First-principles data

tetragonal GeGaSbS₄ [I-4m2, no. 119] by RPBE → cell volume per atom 23 Å^3/atom
tetragonal Au₄Al₅Ga₃ [P-42m, no. 111] by PBE → cell volume per atom 19 Å^3/atom
rhombohedral GaAl [R-3m, no. 166], +3% biaxial strain in the (10-10) plane by LDA (remark: doubtful) → Fermi-surface average of vF 14.41 10⁵ m/s, strain energy Es 5.168 meV/atom
rhombohedral Pb₇S₄Se₃ [R-3m, no. 166], -3% uniaxial strain along [11-20] by AM05 → calculated VBM–CBM gap 0.0 eV
hexagonal Mn₆InSb [P-6m2, no. 187], spins ferromagnetic by MS2 → net magnetization 1.3 μB/atom
hexagonal Nb₄As₂O [P-6m2, no. 187] by WC → ΔHf -0.8 eV atom⁻¹
hexagonal NaNbSe₂ [P6₃/mmc, no. 194], +2.4% biaxial strain in the (0001) plane by PBE → directional harmonic mean hole mass ⟨1/mh*⟩⁻¹ 0.711 mₑ
wurtzite SiGe [P6₃mc, no. 186], -1.5% uniaxial strain along [1-100] by HSE06 → calculated lowest direct band-gap energy E_dir 1.149 eV
rhombohedral Li₂TaSbO₆ [R3, no. 146] by PET-OMat-S+D3(BJ) (machine-learned potential) → cell volume per atom 10 Å^3/atom
LaMn3F15 [R3m] by r2SCAN → net magnetization 0.2 μB/atom
cubic perovskite CsPbBr₃, +0.75% biaxial strain in the (001) plane by PBEsol → directional harmonic mean hole mass ⟨1/mh*⟩⁻¹ 0.119 mₑ [experiment: unstrained CsPbBr3 (Pnma): hole mass 0.24 m_e (single crystal, angle-resolved photoelectron spectroscopy)]
orthorhombic Fe₅Ni [Cmmm, no. 65], at 7.5 GPa by SCAN → net magnetization 2.4 μB/atom
orthorhombic Nb₂O₅ [Pbam, no. 55] by PBEsol+U → calculated VBM–CBM gap 2.4 eV [experiment: Nb2O5 (amorphous): band gap 3.4 eV]
HfCoNiSi2 [I-4m2], -0.8% biaxial strain in the (001) plane by r2SCAN → relative change in the (001) interplanar spacing 0.736 %
orthorhombic Ba₂TiSnO₆ [Pmm2, no. 25], +0.75% biaxial strain in the (001) plane by MACE-MPA-0 (machine-learned potential) → strain energy Es 1.335 meV/atom, average in-plane stress (σxx + σyy)/2 (tensile > 0) 2.009 GPa
trigonal CdSiNSb [P3m1, no. 156], at 1.5 GPa by PBE0 → calculated VBM–CBM gap 0.9 eV
orthorhombic MgZn₂O₃ [Imm2, no. 44], -0.8% biaxial strain in the (001) plane by PBEsol → longest center-to-vertex distance in the Mg coordination polyhedron 1.967 Å
rhombohedral Cs₂LiLuCl₆ [R-3m, no. 166] by r2SCAN → density 3.808 g cm⁻³, average nearest-neighbor distance 2.777 Å, unit cell dimension a 7.386 Å, c lattice constant 36.57 Å, average Lu-site bond length (6 nearest neighbors) 2.580 Å
PtWSe4 [P2/m] by LDA (remark: doubtful: it includes the strain energy of another functional's geometry) → ΔHf -0.2 eV atom⁻¹
rhombohedral Zn₂STe [R3m, no. 160] by HSE06 → calculated lowest direct band-gap energy E_dir 1.297 eV
orthorhombic K₄ZnSb₂ [C222₁, no. 20] by PBEsol → ΔHf -0.4 eV atom⁻¹
orthorhombic HFeSe₂ [Pnnm, no. 58] by WC (remark: doubtful) → cell volume per atom 14 Å^3/atom
rhombohedral CdHgSSe [R3m, no. 160], -1% uniaxial strain along [0001] by HSE06 → calculated VBM–CBM gap 0.5 eV
tetragonal Pb₂ZrSnO₆ [P4/mmm, no. 123] by PBE → directional harmonic mean hole mass ⟨1/mh*⟩⁻¹ 0.454 mₑ
trigonal LaLuO₃ [P3m1, no. 156] by HSE06 → calculated lowest direct band-gap energy E_dir 6.098 eV [experiment: LaLuO3 (perovskite, Pnma): optical gap 5.6 eV]
HfSiTe, 2D slab, +0.5% biaxial strain in its plane by optB88-vdW → strain energy Es 0.637 meV/atom, average in-plane stress (tensile positive) 0.974 N/m
monoclinic SnWS₂Se₂ [P2/m, no. 10] by r²SCAN+rVV10 → DOS within ~0.2 eV of EF 0.353 states/eV per atom
CdCoO2 [P4/mmm] by PBE (remark: not the ground state) → lowest optical phonon frequency at Γ (imaginary shown as negative) -164.7 cm^-1
W3MoSi8 [C2/m], +3% biaxial strain in the (010) plane by PBEsol → unit cell dimension a 9.307 Å, lattice constant b 8.965 Å, c lattice constant 4.653 Å, density 8.602 g cm⁻³, average nearest-neighbor distance 2.602 Å, smallest first-neighbour distance of silicon 2.600 Å
Ti3NiSi4 [Pm] by MACE-MPA-0 (machine-learned potential) → cell volume per atom 14 Å^3/atom
cubic Ni₂ZnSi [Fm-3m, no. 225], on the lattice of Ni2ZnGe by PET-OMat-S (machine-learned potential) → vL (polycrystal) 4.747 km/s, transverse acoustic velocity vT in polycrystalline form 1.977 km/s, ΘD (elastic) 288.8 K
tetragonal SrTiN₂ [P4/nmm, no. 129] by PBEsol (remark: doubtful) → directional harmonic mean hole mass ⟨1/mh*⟩⁻¹ 0.344 mₑ